Simulation summary

r²SCAN predicts that MgCdBe2S4 (P2221) has a bulk modulus of 76 GPa. r2SCAN+rVV10 gives ZnP2 (zinc diphosphide) (Pna21) a bulk modulus of 80 GPa. In experiments on ZnP2 (P43212), the bulk modulus is 62.91 GPa (listed as experimental). r²SCAN gives AlSi4C4N (Pmc21) a bulk modulus of 224 GPa. r²SCAN gives Na2W4O13 (P-1) a bulk modulus of 64 GPa. r²SCAN gives Ta4AlS8 (P63/mmc) a bulk modulus of 95 GPa. r²SCAN predicts that ZrMo2O8 (zirconium(IV) molybdate) (C2/c) has a bulk modulus of 103 GPa. In the lab, ZrMo2O8 (α, P-31c) shows a bulk modulus of 17 GPa. r2SCAN+U+rVV10 predicts that Fe5Na4O10 (P-1) has a bulk modulus of 112 GPa. r2SCAN+rVV10 gives Ag8Te (P4/nmm) a bulk modulus of 89 GPa. r2SCAN+U predicts that AlBe3CuO5 (R-3m) has a bulk modulus of 208 GPa. r²SCAN gives GdOHSe (P21/m) a bulk modulus of 64 GPa. r²SCAN predicts that BeInAl2AsSe4 (P1) has a bulk modulus of 45 GPa. r²SCAN predicts that Zn3Pd (I4/mmm) has a bulk modulus of 132 GPa. r²SCAN gives TaTi3O3N (P-62m) a bulk modulus of 245 GPa. r²SCAN predicts that Zr3PbO8 (I-42m) has a bulk modulus of 178 GPa. r2SCAN+rVV10 gives MgSb8 (R-3) a bulk modulus of 50 GPa. r²SCAN gives GaCo6B2 (Immm) a bulk modulus of 221 GPa.